Calculated properties

| crystal | space group | case | functional | result | experiment |
|---|---|---|---|---|---|
| monoclinic TiTa2GeSi5 | C2 | - | LAK | density of states within about 0.2 eV of the Fermi energy 0.224 states/eV per atom | - |
| orthorhombic Pt2Nb | Immm | -0.8% biaxial strain parallel to (001) | rVV10 | volume per atom 16.5 Å^3/atom | unstrained Pt2Nb (Immm): volume = 15.60 Å³/atom (diffraction) |